GaAl3AsP2Sb (Amm2) by HSE06 → average volume per atom 23.1 Å³/atom
wurtzite ZnS (P63mc, No. 186), +1.2% uniaxial strain along [11-20] by r2SCAN → average volume per atom 19.7 Å³/atom; vs lab value: unstrained ZnS (P63mc): volume = 19.81 Å³/atom (diffraction)
Al2Ga2N3P (P3m1, No. 156) by HSE06 → average volume per atom 12.8 Å³/atom
Pt2Te (P63/mmc), +4.5% uniaxial strain along [1-100] by PBEsol → average volume per atom 19.3 Å³/atom
Cu3Ni2 (C2/m, No. 12) by EAM (force field) → average volume per atom 11.5 Å³/atom
GaCsSe2 (C2/c, No. 15) by r2SCAN+SOC → average volume per atom 35.0 Å³/atom
Sn2Al3RhZr3 (P-62m, No. 189) by r2SCAN+D3(BJ) → average volume per atom 19.1 Å³/atom
NiCo2Si3P6 (C2, No. 5), +2.4% biaxial strain in the (010) plane by OFR2 → average volume per atom 16.7 Å³/atom
Heusler HfRu2Sn (Fm-3m) by PBEsol → average volume per atom 16.1 Å³/atom
Mg2CdZnO4 (P-4m2), +3% biaxial strain in the (001) plane by SCAN → average volume per atom 12.9 Å³/atom
LuBaO6Cl (P312, No. 149) by r2SCAN+D4 → average volume per atom 14.6 Å³/atom
In3BN3P (P3m1) by PBEsol → average volume per atom 14.7 Å³/atom